Calculated properties

| compound | space group | system | method | result | experiment |
|---|---|---|---|---|---|
| Ti7Bi | I4/mmm | neutral antisite titanium on the bismuth sublattice (TiBi), 32 atoms/cell | r2SCAN meta-GGA | DOS within ~0.4 eV of E_F 1.265 states/eV per atom | - |
| Cu3AuIn5Sn3 | Cm | - | r2SCAN meta-GGA | DOS within ~0.4 eV of E_F 0.321 states/eV per atom; mixing enthalpy with respect to I-42m Au4In5Sn3 and I-42m Cu4In5Sn3 4.345 meV/atom | - |
| Ru3Rh4Co7 | P3m1 | Cu substituting for Rh (site 4 of 4), 8.33% Cu | r2SCAN+rVV10 | DOS within ~0.4 eV of E_F 0.998 states/eV per atom; near-E_F spin polarization -19.51 %; total spin magnetic moment of the cell 40.62 μB; maximum site-projected spin moment 2.035 μB | - |
| ScZr2Bi | Cmcm | - | DFT (PBEsol) | DOS within ~0.2 eV of E_F 0.927 states/eV per atom; G_VRH 33.12 GPa; E_VRH 87.60 GPa; ν_VRH 0.323; polycrystalline P-wave velocity 4.048 km s⁻¹; aggregate shear-wave velocity V_S 2.071 km s⁻¹ | - |
| Ti4TaCo5 | P4/mmm | - | DFT (PBEsol) | calculated E_g 0.00 eV | - |
| Cr6GaGe | Pm-3 | Zn substituting for Ga, 1 in 4 | r2SCAN meta-GGA | a-axis lattice constant 4.547 Å; average distance from the dopant site to its 12 nearest neighbors 2.536 Å; relative variation of the volume per atom -0.151 % | - |
| Y5Ge3O | P63/mcm | lanthanum substituting for yttrium (LaY) (8-fold site), 1 in every 20 substituted | r2SCAN meta-GGA | energy of substitution 0.62 eV | - |
| zircon-type ZrSiO4 | - | - | DFT (PBEsol) | elastic stiffness constant C44 103.7 GPa; ν_VRH 0.301; polycrystalline P-wave velocity 8.759 km s⁻¹; aggregate shear-wave velocity V_S 4.676 km s⁻¹; Debye temperature derived from elastic moduli 700.9 K | C44 113.3 GPa (zircon), Poisson's ratio 0.25 (zircon, 298 K), longitudinal speed of sound 8.935 km/s (zircon, single crystal, 298 K, Hill average from single-crystal elastic constants, ultrasonic pulse), transverse speed of sound 4.828 km/s (zircon, single crystal, 298 K, Hill average from single-crystal elastic constants, ultrasonic pulse), Debye temperature 718 K (single crystal, from elastic constants, mean sound speed from measured single-crystal elastic constants) |
| Bi3Sb5O4S8 | Imm2 | - | r2SCAN+D3(BJ) | formation energy per atom -0.75 eV atom⁻¹ | - |
| Co3PtNi2 | I41/amd | (001) slab, film thickness 10.5 Å | r2SCAN meta-GGA | total magnetic moment per atom 1.30 Bohr magnetons per atom | - |
| Hf3ZrTi2Ag6 | Cmm2 | - | PET-OMat-S (machine-learned potential) | formation energy per atom -0.10 eV atom⁻¹ | - |
| Zr2AuGe2 | P4/mbm | (100) slab, film thickness 3.4 Å | DFT-LDA | surface energy per unit area 1.73 J/m2 | - |